Simulation summary

Task: estimate the revTPSS result for the (11-20) facet of trigonal B3As2Sb (P3m1) (3.5 Å thick).
Answer: ionization potential (IP) 5.21 eV

Task: estimate the GGA-PBE result for monoclinic Si8Ge7C (Pm).
Answer: calculated band gap E_g 0.00 eV

Q: What does PBE0@PBE give for orthorhombic Ge2SSe (Pmn21)?
A: The calculated largest energy gap near the Fermi level is 2.034 eV and the calculated E_LUMO − E_HOMO is 2.034 eV.
Experiment gives Ge2SSe (alloy, Pnma) a band gap of 1.28 eV (optical absorption).

Task: estimate the PBEsol+D3(BJ) result for Te-site P (site 3 of 3) in monoclinic BiSb3Se3Te3 (Cm) (1/9 substitution) (remark: doubtful: it includes the strain energy of another functional's geometry).
Answer: substitutional energy 0.97 eV

Q: What does MACE-MPA-0 (machine-learned potential) give for a neutral vacancy on the N sublattice (next to 2 Sc and 4 Y) in monoclinic Y2Sc2InN5 (C2/m) (30-atom supercell, elemental reference states)?
A: The formation energy E_f is 3.12 eV.

Task: estimate the mBJ result for tetragonal Zr3GeO8 (I-42m).
Answer: calculated band gap E_g 5.10 eV

Task: estimate the RPBE result for a sheet of MoS2 (under -2.4% of biaxial strain in its plane).
Answer: E_vac − E_CBM 3.81 eV

Task: estimate the GGA-PBEsol result for S-site P in a sheet of HfTiS2Se2 (1/12 substitution).
Answer: work function 5.84 eV